First-principles data

TASK predicts that Ni8N (#225) (spins ferromagnetic) has a net magnetic moment of 0.49 μB per atom.

OFR2 gives Ta3Ni (#223) (on the lattice of Ta3Ru) a net magnetic moment of 0.00 μB per atom.

HSE12s gives Fe4MnPdPt4Ni2 (#99) a net magnetic moment of 1.74 μB per atom.

LDA predicts that BiCrCl6 (#5) (spins up-up-down) has a net magnetic moment of 0.12 μB per atom.

r2SCAN+D3(BJ) predicts that Hf2VS2Se4 (#164) (-1.6% uniaxial strain along [0001]) has a net magnetic moment of 0.12 μB per atom.

r2SCAN predicts that HfFe5 (#216) (-1% biaxial strain in the (001) plane) has a net magnetic moment of 1.95 μB per atom.

WC gives MnGa2 (#139) a net magnetic moment of 0.32 μB per atom.

TASK gives β-oxygen (O) (at 0.5 GPa) a net magnetic moment of 1.00 μB per atom.

LDA gives ReMo3S7Se (P3m1) a net magnetic moment of 0.03 μB per atom.

BLYP gives BaSrScFeO6 (F-43m) (remark: not the ground state) a net magnetic moment of 0.30 μB per atom.

rVV10 predicts that C6H16CoN10O8 (#2) has a net magnetic moment of 0.07 μB per atom.

r2SCAN predicts that Co6PtGe4 (#156) (-1.5% biaxial strain in the (0001) plane) has a net magnetic moment of 0.60 μB per atom.

r2SCAN predicts that Mn5Ga (#65) (remark: doubtful) has a net magnetic moment of 0.39 μB per atom.

PBEsol+SOC gives KFeO6I (P312) (at 5 GPa) a net magnetic moment of 0.22 μB per atom.

PBEsol gives FeRh2In (#221) a net magnetic moment of 1.04 μB per atom.

PBEsol predicts that Cr2MoAu12 (#87) has a net magnetic moment of 0.52 μB per atom.

SOGGA predicts that Ba3SrFe2Se9 (#156) (remark: not the ground state) has a net magnetic moment of 0.00 μB per atom.

BEEF-vdW gives La3LuCo4Sn2 (#38) (at 1.5 GPa) a net magnetic moment of 0.20 μB per atom.

HSE06 predicts that Na2MnS2 (#72) (on the lattice of Na2CoS2) (remark: doubtful: it relaxed to a cell whose proportions differ from the given one's by over 8%) has a net magnetic moment of 1.00 μB per atom.

LDA predicts that Hf2Mn3Co (#166) has a net magnetic moment of 0.11 μB per atom.

r2SCAN+rVV10 gives MnFeCo4Ga2 (#166) (R-3m order with 100% unlike pairs) a net magnetic moment of 1.23 μB per atom.

PBEsol gives FeCo2PtN (#123) (at 6 GPa) a net magnetic moment of 1.17 μB per atom.

PBEsol predicts that Nb2Fe7 (#69) has a net magnetic moment of 1.30 μB per atom.

r2SCAN predicts that TiCo2Sn (#123) (-1% biaxial strain in the (001) plane) has a net magnetic moment of 0.51 μB per atom. Experimentally, unstrained TiCo2Sn (L2_1 full Heusler, Fm-3m) has a saturation moment per atom of 0.4875 μB.